Computed values

| Crystal | Symmetry | System | Method | Remark | Result | expt. |
|---|---|---|---|---|---|---|
| ZnSiN2 | R3m | +3% biaxial strain in the (11-20) plane | PBEsol+D3(BJ) | - | computed band gap 0.37 eV | - |
| Al3PAsSb | Imm2 | - | PBEsol | without LO-TO splitting | top zone-centre optical mode 400 cm^-1 | - |
| Al3As2Sb | I-4m2 | - | LDA | without LO-TO splitting | top zone-centre optical mode 372 cm^-1 | - |
| C | R-3m | -4.5% biaxial strain in the (0001) plane | optB88-vdW | - | E(ε) − E(0) 152.6 meV atom⁻¹; mean in-plane normal stress in the tension-positive convention -67.34 GPa | - |
| AgAu3 | P-3m1 | - | PBEsol | - | bulk resistivity × MFP, basal plane 8.121 10⁻¹⁶ Ω m²; ρλ along the c-axis 11.08 10⁻¹⁶ Ω m² | - |
| zinc-blende SnGe | - | - | WC | doubtful: it includes the strain energy of another functional's geometry | alloy formation energy referenced to the Fd-3m phases of germanium and tin 16.11 meV atom⁻¹ | - |
| ScInN2 | R3m | -1.6% (0001) biaxial strain | MACE-MPA-0+D3(BJ) (machine-learned potential) | - | E(ε) − E(0) 6.014 meV atom⁻¹; mean in-plane normal stress in the tension-positive convention -4.067 GPa | - |
| HfB2 | P6/mmm | in the AlB2 lattice | r²SCAN | - | ρλ along the c-axis 22.58 10⁻¹⁶ Ω m² | - |
| HfSiO4 | I41/amd | pressure: 12 GPa | PBEsol | without LO-TO splitting | top zone-centre optical mode 1080 cm^-1 | HfSiO4 (I41/amd) at ambient pressure: highest zone-centre phonon = 1018 cm⁻¹ (Raman spectroscopy) |
| Mg3CdO4 | Pm-3m | - | r²SCAN | doubtful: it includes the strain energy of another functional's geometry | CdO–MgO mixing energy (Fm-3m endmembers as reference) 152.1 meV atom⁻¹ | - |
| zinc-blende BeTe | - | +1.6% (001) biaxial strain | PBEsol | - | G_Hill 40.18 GPa; VRH Young's modulus 97.49 GPa; E(ε) − E(0) 3.445 meV atom⁻¹; mean in-plane normal stress in the tension-positive convention 1.656 GPa; Voigt-Reuss-Hill Poisson ratio ν_VRH 0.213 | - |
| Al3P2Sb | P3m1 | - | PET-OMat-S (machine-learned potential) | - | mean atomic volume 23.7 Å³ per atom | - |